Computed values

AM05 predicts that orthorhombic Ni6CoMn (No. 25) (+4.5% uniaxial strain along [001]) has a density of states within about 0.2 eV of the Fermi level of 1.191 states/eV per atom, a spin polarisation near the Fermi level of -60.13 % and a largest spin moment on one atom of 3.237 μB.
r²SCAN gives tetragonal MnMg6LiO8 (No. 123) (+2% biaxial strain in the (100) plane) a density of states within about 0.4 eV of the Fermi level of 0.034 states/eV per atom, a spin polarisation near the Fermi level of 99.97 % and a largest spin moment on one atom of 3.341 μB.
Stillinger-Weber (force field) predicts that trigonal Cd2SeTe (No. 156) has a volume of 30.7 Å³ per atom.
PET-OMat-S (machine-learned potential) predicts that cubic MoMnSr2O6 (No. 225) (at 4.5 GPa) has a volume of 12.8 Å³ per atom. As measured, MoMnSr2O6 (P21/c) at ambient pressure has a volume of 12.81 Å³/atom (diffraction).
MACE-MPA-0 (machine-learned potential) gives trigonal TiCaO2Te (No. 156) a shear modulus (Hill average) of 25.46 GPa, a Young's modulus (Hill average) of 68.87 GPa, an elastic constant C11 of 99.92 GPa, an elastic constant C12 of 78.03 GPa, an elastic constant C13 of 53.59 GPa and an elastic constant C33 of 129.9 GPa.
r²SCAN predicts that rhombohedral Ti2BiLiO6 (No. 146) has a hole mass (harmonic mean over directions) of 2.145 m_e.
PBE0@PBE predicts that trigonal Zn2MgO3 (No. 156) has a calculated band gap of 3.87 eV. Experimentally, Zn2MgO3 (alloy, P63mc) has a band gap of 3.99 eV (film, optical transmission).
PBE gives tetragonal InScLi2O4 (No. 119) a lowest optical phonon at the zone centre (negative if imaginary) of 120.6 cm⁻¹.
PBE predicts that orthorhombic GaCuAsCl (No. 24) (at 4 GPa) has a volume of 21.2 Å³ per atom.
SCAN predicts that a 2D sheet of W3S4Se2 has a hole mass (harmonic mean over directions) of 0.408 m_e.
PBEsol gives Mg3SnSe2Te2 (Pmmm) a formation energy of -0.80 eV per atom.
GFN1-xTB (tight binding) predicts that NbMoS2Se2 (Pm) has a bulk modulus of 60 GPa.
PBE predicts that Ag3Cu3Sn2 (Pm) (+1% biaxial strain in the (001) plane) has a longest distance from Cu to its first shell of neighbours of 3.221 Å and a strain normal to the (001) plane of -1.658 %.
PBEsol gives trigonal HgZn2SeTe2 (No. 156) a volume of 28.2 Å³ per atom.
r²SCAN predicts that rhombohedral Nb3HfO8 (No. 166) (remark: doubtful: it includes the strain energy of another functional's geometry) has a formation energy of -2.82 eV per atom.
LDA gives monoclinic AlSc3O6 (No. 8) (remark: doubtful: it includes the strain energy of another functional's geometry) a formation energy of -3.78 eV per atom.